Formula  Space group  System  Functional  Remark  Result  experimental value
Rb₂VCl₃F (100)  Immm  slab thickness = 4.2 Å  HSE06  not the ground state  net spin moment 0.43 μB/atom  -
PdZn₈ (100)  I4/mmm  slab thickness = 8.1 Å  PBEsol  doubtful  density of electronic states g(E) within roughly 0.2 eV on either side of the Fermi level 0.384 states/eV per atom  -
lead sulphite (PbSO₃)  P2₁/m  -  r2SCAN  -  average volume per atom 14.7 Å³ per atom  volume 14.77 Å³/atom (diffraction)
Y₄SbBi₃  P2/c  Se on the Bi site (site 3 of 3), site fraction 1/12  HSE06  doubtful  density of electronic states g(E) within roughly 0.4 eV on either side of the Fermi level 0.145 states/eV per atom  -
Cu₃AsS₄  P4̄3m  Fe on the Cu site, site fraction 1/12  SevenNet-l3i5 (machine-learned potential)  -  substitution energy E_sub -0.36 eV  -
ZrTi₄NbN₆  P3m1  neutral Ti vacancy (site 3 of 4), 48-atom simulation cell  r2SCAN+SOC  doubtful: the cells may differ in a second way, such as a distortion that only some of them made, so their differences needn't come from the stated change  density of electronic states g(E) within roughly 0.4 eV on either side of the Fermi level 0.369 states/eV per atom  -
HgMg₃Te₄  Pmm2  -  HSE06  -  computed E_gap 2.07 eV  -
Ag₂GaBO₄  I4̄  Cd on the Ga site, site fraction 1/5  MACE-MPA-0 (machine-learned potential)  -  substitution energy E_sub 2.43 eV  -
Mn₃Au₄ (110)  I4/mmm  slab thickness = 4.7 Å  PBEsol  not the ground state  work function φ 4.70 eV  -
Pd₂InGa (110)  P4/mmm  slab thickness = 4.3 Å  MVS  -  density of electronic states g(E) within roughly 0.2 eV on either side of the Fermi level 0.448 states/eV per atom  -
K₃Ag₃Sb₂  R3̄m  neutral Sb vacancy, supercell size: 32 atoms, reference: pure elements  PBEsol  -  E_form 2.33 eV  -
BaZnO2  Pna21  (100) surface, 9.5 Å film  HISS  -  computed smallest valence-to-conduction band gap at the same k-point 3.317 eV  -
orthorhombic lanthanum gallium oxide  -  In on the Ga site, site fraction 1/8  HSE06  -  substitution energy E_sub 1.46 eV  -
Y₄Zn₃Ga  R3̄m  neutral Y vacancy (next to 3 Ga and 5 Zn), 32-atom simulation cell  PBEsol  -  density of electronic states g(E) within roughly 0.4 eV on either side of the Fermi level 0.835 states/eV per atom  -
Mg₃Zn₅S₅Se₃  Pm  P on the Se site (site 3 of 3), site fraction 1/6  LDA  doubtful: it includes the strain energy of another functional's geometry  substitution energy E_sub 2.10 eV  -
TiIrGe  P6̄m2  -  HSE06  -  density of electronic states g(E) within roughly 0.2 eV on either side of the Fermi level 0.517 states/eV per atom; mean Fermi speed 5.438 10⁵ m/s  -